Ag2Cu2AlInGa2Se4Te4 (C2, No. 5), ε_biax = -1% in the (100) plane / r2SCAN / atomic volume: 26.5 Å^3/atom
Nb2MoGe2 (P4/mbm) / HSE06 / atomic volume: 16.0 Å^3/atom
Bi2Se (P-3m1, No. 164) / GFN1-xTB (tight binding) / atomic volume: 28.8 Å^3/atom
UCo2Ge2 (I4/mmm, No. 139) / PBEsol / atomic volume: 15.1 Å^3/atom [lab value: volume 15.81 Å³/atom (diffraction)]
Fe2InSe2 (I4/mmm, No. 139) / revTPSS / atomic volume: 19.1 Å^3/atom
Hg7Al (Fm-3m) / r2SCAN / atomic volume: 24.8 Å^3/atom
CdHg2S2Se (R3m, No. 160), ε_biax = -1.5% in the (0001) plane / PBEsol / atomic volume: 26.0 Å^3/atom
ScInSi2O7 (Imma, No. 74), ε_biax = -2% in the (001) plane / PBEsol / atomic volume: 9.1 Å^3/atom
C38H22 (P21/c, No. 14), under 2 GPa pressure / PET-MAD-S 1.6+D3(BJ) (machine-learned potential) / atomic volume: 9.1 Å^3/atom [lab value: C38H22 (P21/c) at ambient pressure: volume 10.64 Å³/atom (173 K, diffraction)]
Ti3Pd5 (P4/mmm), at 15 GPa / HSE06 / atomic volume: 14.2 Å^3/atom
BiSnPS6 (R3) / rev-vdW-DF2 / atomic volume: 21.9 Å^3/atom
Ca3Ta2O3S4 (P63, No. 173) / PBEsol / atomic volume: 18.1 Å^3/atom
CdN3 (P21/c, No. 14) / r²SCAN+D3(BJ) / atomic volume: 14.7 Å^3/atom
CaLaSe2 (P4/mmm, No. 123), ε_biax = -0.75% in the (001) plane / HSEsol+SOC / atomic volume: 26.2 Å^3/atom
Hf2TiPd2Ni2Sb4 (Pm, No. 6), under 4 GPa pressure / PET-OMat-S (machine-learned potential) / atomic volume: 18.8 Å^3/atom
Mg2RuCu (P4/mmm) / optB88-vdW / atomic volume: 15.5 Å^3/atom
Te2Se (R3m, No. 160), ε_biax = +1.2% in the (0001) plane / PET-OMat-S+D3(BJ) (machine-learned potential) / atomic volume: 29.9 Å^3/atom
NpNi2Si2 (I4/mmm), +2.25% biaxial strain in the (110) plane / SevenNet-0 (machine-learned potential) / atomic volume: 15.0 Å^3/atom
TiC (Cmmm, No. 65) / SCAN+rVV10 / atomic volume: 10.6 Å^3/atom [lab value: TiC (Fm-3m): volume 10.13 Å³/atom (diffraction)]
Ga4S4TeSe (Cm, No. 8) / rev-vdW-DF2 / atomic volume: 22.9 Å^3/atom
Co3Al4 (I4/mmm, No. 139), ε_biax = +0.75% in the (001) plane / MEAM (force field) (remark: doubtful: it relaxed to a cell whose proportions differ from the given one's by over 8%) / atomic volume: 12.7 Å^3/atom
C10Cl8 (P21/c, No. 14) / LDA / atomic volume: 16.6 Å^3/atom [lab value: volume 17.53 Å³/atom (100 K, diffraction)]
Rb3TlNa2Li2Te4 (Fmm2, No. 42) / HSE06 / atomic volume: 34.3 Å^3/atom
NiZrGeAs (P4/nmm), at 2 GPa / PBEsol / atomic volume: 15.5 Å^3/atom
BaAu2Si (P63/mmc) / PBEsol / atomic volume: 23.9 Å^3/atom
C2HI5 (Pnma), at 1.5 GPa / optB88-vdW / atomic volume: 29.2 Å^3/atom
cubic GeTe / MACE-MPA-0 (machine-learned potential) / atomic volume: 27.1 Å^3/atom [lab value: volume 26.81 Å³/atom (diffraction)]
rock salt YSe (Fm-3m, No. 225), under 4.5 GPa pressure / WC / atomic volume: 22.0 Å^3/atom [lab value: YSe (Fm-3m) at ambient pressure: volume 23.19 Å³/atom (diffraction)]
γ-TiAl, -0.5% strain applied along the [001] axis / LDA / atomic volume: 15.3 Å^3/atom
BaC2 (C2/m, No. 12) / r2SCAN / atomic volume: 23.4 Å^3/atom
rock salt CsCl (Fm-3m, No. 225) / vdW-DF2 / atomic volume: 41.7 Å^3/atom [lab value: volume 43.24 Å³/atom (diffraction)]
Al4GaNP4 (Imm2, No. 44), -1% strain applied along the [001] axis / GFN1-xTB (tight binding) / atomic volume: 19.7 Å^3/atom